DFT results

Crystal  Space group  System  Theory  Remark  Result  lab value
rock-salt niobium carbide  -  +1.6% biaxial strain in the (001) plane  MEAM (force field)  -  volume 12.1 Å³ per atom  unstrained NbC (Fm-3m): volume = 11.16 Å³/atom (diffraction)
InGa2AlS6  R3  -  LDA  -  mean electron effective mass 0.11 electron masses  -
GaAl$_3$P$_2$As$_2$  Pm, monoclinic  +2.4% uniaxial strain along [001], other dimensions held  GW (G0W0 from PBE)  -  theoretical smallest direct gap 1.952 eV  -
2H-lead iodide  -  +1.5% biaxial strain in the (0001) plane  rev-vdW-DF2  -  theoretical band gap 2.10 eV  unstrained PbI2 (P-3m1): band gap = 2.3 eV
Hf2TiO6  Immm  -  r²SCAN  doubtful  mean electron effective mass 2.75 electron masses  -
Nb$_5$MoC$_3$N$_3$  P3m1, trigonal  +1.5% biaxial strain in the (0001) plane  LDA+SOC  -  density of states within about 0.4 eV of the Fermi level 0.465 states/eV per atom  -
GaAlNAs  P3m1  +2.4% uniaxial strain along [11-20]  GGA-PBEsol  -  theoretical band gap 0.00 eV  -
BaGa$_2$B$_2$  I4/mmm, tetragonal  -  PET-OMat-S (machine-learned potential)  -  lowest optical phonon at the zone centre (negative if imaginary) 92.06 cm⁻¹  -